Computed values

DFT (PBEsol) gives TiNbCN [P4/mmm] a length of lattice vector a of 3.067 Å, a cell length c of 4.336 Å, a ρ of 6.792 g/cm³ and a ⟨dNN⟩ of 2.168 Å. DFT (r2SCAN) gives Cu3In4 [I4/mmm] a length of lattice vector a of 3.119 Å, a cell length c of 27.63 Å, a ρ of 8.030 g/cm³, a ⟨dNN⟩ of 2.753 Å, a minimum first-shell coordination distance d_min of In of 2.772 Å and a d_max from In to its first coordination shell of 3.577 Å. DFT (PBEsol) predicts that Ba2CaTeO6 [Fm-3m] (at 3 GPa) has a length of lattice vector a of 8.329 Å, a ρ of 6.189 g/cm³, a ⟨dNN⟩ of 2.164 Å, a minimum first-shell coordination distance d_min of Ca of 2.234 Å, a d_max from Ca to its first coordination shell of 2.234 Å and a change in cell volume of -2.402 %. When Ba2CaTeO6 (cubic double perovskite (elpasolite type), Fm-3m) at ambient pressure is measured, a = 8.354 Å (single crystal, 293 K, single-crystal X-ray diffraction). When Ba2CaTeO6 (perovskite-type, Fm-3m) at ambient pressure is measured, the density is 6.04 g/cm³ (X-ray density). DFT (PBEsol) predicts that CoFe [R-3m] has a length of lattice vector a of 2.489 Å, a cell length c of 12.08 Å, a ρ of 8.820 g/cm³, a ⟨dNN⟩ of 2.474 Å, a minimum first-shell coordination distance d_min of Co of 2.474 Å and a d_max from Co to its first coordination shell of 2.489 Å. When CoFe (wairauite, Pm-3m) is measured, the density is 8.23 g/cm³ (calculated from X-ray cell).